Simulation summary

According to r²SCAN+D4, monoclinic Ga2Se2S3 (C2/m) has a volume of 22.8 Å³ per atom. According to r2SCAN, tetragonal AuNi2Pt3 (P4/mmm) (remark: doubtful) has a volume of 14.2 Å³ per atom. At the r2SCAN level, orthorhombic PbTi8Ge3 (Imm2) (at 2.5 GPa) shows a volume of 16.1 Å³ per atom. At the PET-OMat-S+D3(BJ) (machine-learned potential) level, Li2ThSnSe4 (P2/m) shows a volume of 23.7 Å³ per atom. At the PET-OMat-S (machine-learned potential) level, monoclinic MoHgO4 (C2/c) (+2.4% axial strain in the [100] direction) shows a volume of 14.7 Å³ per atom. Experimentally, unstrained MoHgO4 (C2/c) has a volume of 13.58 Å³/atom (diffraction). According to PBEsol, ScHfP2 (I41/amd) has a volume of 17.6 Å³ per atom. According to HSE06, SrSnCl6 (Fm-3m) has a volume of 37.8 Å³ per atom. At the LDA level, tetragonal Sn2BaGe2 (I4/mmm) shows a volume of 26.8 Å³ per atom. According to rSCAN, C54 Al2Ru (under biaxial strain of -3% in the (001) plane) has a volume of 13.1 Å³ per atom. According to MACE-MPA-0 (machine-learned potential), orthorhombic SrBaO4 (Pmmm) (1/1 superlattice) has a volume of 17.4 Å³ per atom. According to LDA, cubic WV6Ge (Pm-3) has a volume of 13.2 Å³ per atom. According to LDA, cubic ZnWTi2 (Fm-3m) has a volume of 14.8 Å³ per atom. At the r²SCAN+rVV10 level, Pb3Te4 (R-3m) shows a volume of 33.9 Å³ per atom. According to PET-MAD-S 1.6 (machine-learned potential), GaBAsSb (Pmm2) (at 6 GPa) has a volume of 19.1 Å³ per atom. According to r2SCAN, tetragonal Sc2Sr3O5S (P4/mmm) (under biaxial strain of +2.25% in the (001) plane) has a volume of 16.7 Å³ per atom. According to r²SCAN+SOC, orthorhombic HgMgTe2 (Pmn21) (at 4 GPa) has a volume of 31.6 Å³ per atom. At the LDA level, rhombohedral Sn2Ge3S2Se3 (R3m) (at 0.5 GPa) shows a volume of 21.9 Å³ per atom. According to TM, tetragonal MnN (I4/mmm) has a volume of 8.9 Å³ per atom. At the PBEsol level, orthorhombic PtK2S2 (Cmc21) shows a volume of 24.3 Å³ per atom. As measured, PtK2S2 (Immm) has a volume of 23.82 Å³/atom (diffraction). At the r2SCAN level, monoclinic TaRbSCl4 (C2) (under biaxial strain of -1% in the (010) plane) shows a volume of 28.8 Å³ per atom. According to MEAM (force field), face-centered cubic Al (-2.4% axial strain in the [111] direction) has a volume of 16.4 Å³ per atom. In the lab, unstrained Al (Fm-3m) shows a volume of 16.41 Å³/atom (diffraction). At the PET-OMat-S (machine-learned potential) level, tetragonal SnPt2ZrCa (I-4m2) shows a volume of 22.6 Å³ per atom. According to r²SCAN+D3(BJ), triclinic C6H4ClNO2 (P1) (at 2 GPa) has a volume of 9.8 Å³ per atom. Measurements on C6H4ClNO2 (P1) at ambient pressure find a volume of 11.08 Å³/atom (90 K, diffraction). According to HSE06, LaLuAg2Cu2Zn6 (Imm2) (+0.8% biaxial strain in the (010) plane) has a volume of 18.0 Å³ per atom.